Calculated properties

With DFT (PBEsol), we obtain for a neutral vacancy on the Zr sublattice (11-fold site) in hexagonal Zr6Al2P (No. 189) (27-atom host supercell) a mean density of states in a window of roughly ±0.4 eV centred on E_F of 0.944 states/eV per atom. With HISS, we obtain for the (100) surface of Pb2SeTe (Pmn21) (4.5 Å film) a calculated minimum vertical band gap of 2.056 eV. In the lab, bulk PbSe0.5Te0.5 (alloy, Fm-3m) shows a band gap of 0.3 eV (300 K, optical gap). With hybrid DFT (HSE06), we obtain for the (001) surface of LaRuSn (C2/m) (5.0 Å film) (remark: doubtful) a calculated E_g of 0.2 eV. Calculations on Au4Si (C2221) with PET-OMAD-S (machine-learned potential) (remark: doubtful: it relaxed to a cell whose proportions differ from the given one's by over 8%) yield an E_form of 0.0 eV/atom. Calculations on the (010) surface of Ga2V2O7 (C2/m) (4.3 Å film) with PBEsol+DMFT yield a maximum long-time d-shell magnetic moment in the paramagnetic phase of 0.806 μB, a max. instantaneous d moment of 1.603 μB and a quasiparticle mass enhancement 1/Z of 2.532. With optPBE-vdW, we obtain for the (001) face of rock-salt neptunium arsenide (11.4 Å slab) a work function of 4.0 eV. With TASK, we obtain for Mn on the Ta site in monoclinic Ba2LaTaO6 (No. 12) (site fraction 1/4) a net spin magnetisation per cell of 2 μB and a highest spin magnetic moment among all atomic sites of 2.934 μB. Calculations on a neutral vacancy on the Si sublattice in tetragonal TiNbSi2As2 (No. 99) (24-atom host supercell) with DFT (PBEsol) yield a mean density of states in a window of roughly ±0.4 eV centred on E_F of 0.382 states/eV per atom. With DFT (r2SCAN), we obtain for the (100) surface of LaNiRhSn2 (P4/nmm) (4.4 Å film) a work function of 4.0 eV. Calculations on Zr on the Hf site in orthorhombic perovskite calcium hafnium sulfide (site fraction 1/8) with DFT (r2SCAN) yield an a-axis length of 7.006 angstrom, a cell parameter along the b axis of 9.570 angstrom, a lattice constant c of 6.537 angstrom, a ⟨d⟩ from the doped site to its 6 NNs of 2.553 angstrom and a relative variation of the volume per atom of 0.239 %. Calculations on the (10-10) surface of Y3PtIn3Sn2 (P-62m) (6.5 Å film) with DFT (r2SCAN) yield a specific surface energy of 0.8 J/m^2. Calculations on the (100) face of orthorhombic CaLa5Au6 (No. 71) (7.9 Å slab) with hybrid DFT (HSE06) yield a work function of 2.8 eV. Calculations on the (110) face of monoclinic PdNi2Sn4 (No. 12) (7.8 Å slab) with r²SCAN+SOC (remark: doubtful: it includes the strain energy of another functional's geometry) yield a specific surface energy of 1.1 J/m^2. Calculations on Hg on the Zn site in zinc-blende ZnSe (No. 216) (site fraction 1/27) with DFT (r2SCAN) yield an a-axis length of 5.685 angstrom, a ⟨d⟩ from the doped site to its 4 NNs of 2.626 angstrom and a relative variation of the volume per atom of 0.997 %. With DFT (PBEsol), we obtain for cubic Fr2PdBr6 (No. 225) (remark: doubtful) a m_h* (harmonic average over directions) of 1.392 mₑ. With DFT (PBEsol), we obtain for tetragonal YMnSiN (No. 129) an E_form of -1.1 eV/atom. Calculations on the (11-20) face of hexagonal YZrB4 (No. 191) (6.4 Å slab) with DFT (r2SCAN) yield a mean density of states in a window of roughly ±0.2 eV centred on E_F of 0.504 states/eV per atom. Calculations on a 2D slab of monoclinic ordered W0.5Mo0.5SeTe (No. 8) (N = 2 layers) with rVV10 yield a conduction-band effective mass of 0.52 mₑ. With DD-PBE0, we obtain for a neutral As interstitial in rhombohedral BaSr8As6 (No. 148) (30-atom host supercell) (remark: doubtful) a net spin magnetisation per cell of 0.500 μB and a highest spin magnetic moment among all atomic sites of 0.102 μB. Calculations on the (101) face of tetragonal Rb2VCl4Br2 (No. 139) (11.5 Å slab) with HISS yield an EA of 5.0 eV. With r²SCAN+SOC, we obtain for hexagonal Sc3RuRh2Ga3 (No. 189) (remark: doubtful: it includes the strain energy of another functional's geometry) an E_form of -0.8 eV/atom. With hybrid DFT (HSE06), we obtain for the (11-20) face of trigonal Au2Cu2Sn3Bi (No. 156) (6.4 Å slab) a calculated E_g of 0.0 eV. Calculations on monoclinic Bi6Se2S4Te3 (No. 8) with rev-vdW-DF2 yield a m_h* (harmonic average over directions) of 0.512 mₑ and a mixing energy relative to Bi2Se2Te and Bi2S2Te in the R3m structure of 4.072 meV atom⁻¹. With DFT (r2SCAN), we obtain for a neutral Cd-on-Ga antisite defect in monoclinic CuCd2GaS4 (No. 8) (pure-element reservoirs, 32-atom supercell) an E_form of 0.3 eV.